* BaThSb2(11-20) slab [R-3m], 9.2 Å film: r²SCAN+SOC theoretical band gap 0.71 eV
* NaAuCo2O4 [C2/m]: DFT-HSE06 (remark: doubtful: the k-points may have missed a band edge, or a crossing of bands) theoretical band gap 2.52 eV
* SrPdPb3 [Fmm2]: DFT-HSE06 theoretical band gap 0.00 eV
* Sc4Ru3Si, (110) film, about 9 Å thick (on the ordered crystal's own axes), with Ir for the outermost Ru: DFT-HSE06 theoretical band gap 0.00 eV
* Bi3Te2Se2(1 1 0) slab [C2/m], 8.3 Å film: DFT-HSE06 theoretical band gap 0.31 eV
* ScHf2Si2(1 0 0) slab [P4/mbm], 7.0 Å film: DFT-PBEsol theoretical band gap 0.00 eV
* AgCl4 [C2/m]: r²SCAN+rVV10 theoretical band gap 0.00 eV
* Ba3Sr3Ca [P6_3/m]: HISS theoretical band gap 0.00 eV
* CaAuAs(11-20) slab [P6_3mc], 4.4 Å film: HISS theoretical band gap 1.18 eV
* Ba2NiH4 [I4/mmm]: DFT-PBEsol theoretical band gap 0.69 eV
* orthorhombic LaInO3 [Pnma]: DFT (LDA) theoretical band gap 2.77 eV
* K2Hg2AsSb [P3m1]: DFT-HSE06 theoretical band gap 0.00 eV
* Mg2Ir3Zn3(0 1 0) slab [Amm2], 17.8 Å film: DFT-HSE06 theoretical band gap 0.00 eV
* Ti4CrAlN2 [P-6m2], (11-20) surface, 7.3 Å film: DFT-HSE06 (remark: doubtful) theoretical band gap 0.00 eV
* Ta4IrCo(1 0 1) slab [P4/mcc], 5.9 Å film: DFT-HSE06 theoretical band gap 0.00 eV
* Ba2IrPdIn4 [Amm2], (110) surface, 9.8 Å film: DFT-HSE06 theoretical band gap 0.00 eV
* TaZn [P4/nmm]: DFT-r2SCAN theoretical band gap 0.00 eV
* NaLi2LaP2 [P-3m1]: DFT-PBEsol theoretical band gap 0.70 eV
* Zr4FeAg [P4/mcc], (101) surface, 8.4 Å film: DFT-HSE06 theoretical band gap 0.00 eV
* HfPd2Cu(1 0 0) slab [I4/mmm], 7.9 Å film: HISS+SOC theoretical band gap 0.00 eV
* magnesium orthosilicate(0 1 0) slab [Fddd], 4.7 Å film: DFT-r2SCAN theoretical band gap 4.24 eV [observed: bulk Mg2SiO4 (forsterite, Pnma): band gap = 8.8 eV]
* 4H-silicon carbide [P6_3mc]: HSEsol theoretical band gap 3.08 eV [observed: band gap = 3.26 eV (4H polytype)]
* Pd8Ga6SnGe [R3]: DFT-PBEsol theoretical band gap 0.00 eV
* TiV2Ir [Ama2]: DFT-HSE06 theoretical band gap 0.00 eV